compound & symmetry & system & observed & method & remark & result \\
\hline
FeMnB & Fmmm & - & - & GGA-PBE & - & magnetic moment per atom 1.0 μB per atom \\
monoclinic NiAl$_2$In & P2/m & - & - & PET-OMAD-S (machine-learned potential) & - & mean atomic volume 16 A^3/atom \\
cubic AlAs & Pa-3 & - & AlAs (F-43m): Knoop hardness = 5 GPa, longitudinal speed of sound = 5.7 km/s (approximate, derived from GaAs/AlAs superlattice line frequencies with elastic model, along growth axis, Raman folded acoustic phonons); AlAs (sphalerite, F-43m): Debye temperature = 417 K & GFN1-xTB (tight binding) & - & hardness (Vickers, empirical estimate) 5.368 GPa; longitudinal sound velocity v$_l$ (polycrystalline) 5.122 km s⁻¹; transverse elastic wave velocity in the polycrystal 2.854 km s⁻¹; Debye temperature from elastic constants 352.2 K \\
rhombohedral Cs$_2$CdSe$_2$O$_6$ & R-3m & +0.75% biaxial strain in the (10-10) plane & - & GGA-PBE & - & calculated electronic band gap 4.0 eV \\
TiPt3Si4 & Pm & +3% biaxial strain in the (001) plane & - & GGA-PBE & - & lattice constant a 5.754 Å; b-axis lattice constant 3.681 Å; c 6.032 Å; density 9.689 g/cc; average nearest-neighbor distance 2.472 Å; d$_{min}$(Pt–first shell) 2.429 Å \\
rock-salt TlBr & - & +2.4% uniaxial strain along [001] & unstrained TlBr (B2, Pm-3m): density = 7.557 g/cm³ & GGA-PBEsol & - & density 6.574 g/cc; average nearest-neighbor distance 3.270 Å; d$_{min}$(Tl–first shell) 3.270 Å; longest center-to-vertex distance in the Tl coordination polyhedron 3.358 Å; mean transverse normal strain -0.299 % \\
CuPt-ordered Ga$_{0.5}$Al$_{0.5}$As & R3m & -3% uniaxial strain along [0001] & - & GFN1-xTB (tight binding) & - & mean atomic volume 22 A^3/atom \\
Ca2BiTaO6 & Pmm2 & - & - & GGA-PBEsol & doubtful: it includes the strain energy of another functional's geometry & ΔH$_f$ -2.4 eV/atom \\
monoclinic In$_4$AlGa$_3$N$_7$Sb & Pm & - & - & PET-MAD-S 1.6 (machine-learned potential) & - & arithmetic mean of the Voigt and Reuss shear moduli 64.67 GPa; Young's modulus (Voigt–Reuss–Hill average) 167.3 GPa \\
NaTl-type LiIn & - & - & - & MACE-MPA-0 (machine-learned potential) & - & min. optical phonon freq. at Γ (imag. as negative) 127.9 cm^-1 \\
orthorhombic ZrSiO$_4$ & Cmmm & - & - & r²SCAN & - & calculated direct gap E$_g$,dir 1.929 eV \\
trigonal PdAu$_2$In$_3$ & P3m1 & - & - & GGA-PBEsol & - & ΔH$_f$ -0.1 eV/atom \\
PbSnSbCl & R3m & -1% biaxial strain in the (0001) plane & - & r²SCAN & doubtful: so small a gap may close between the k-points & calculated electronic band gap 0.1 eV \\
rhombohedral CdSiP$_2$ & R3m & - & CdSiP2 (I-42d): formation enthalpy = -108.8 kJ/mol & rev-vdW-DF2 & - & ΔH$_f$ 0.0 eV/atom \\
rhombohedral Zn$_6$AlSb & R-3m & - & - & GGA-PBE & - & ΔH$_f$ 0.1 eV/atom \\
monoclinic ordered Ge$_{0.75}$Si$_{0.25}$O$_2$ & P2/m & -1% biaxial strain in the (100) plane & - & r²SCAN & - & calculated electronic band gap 3.3 eV \\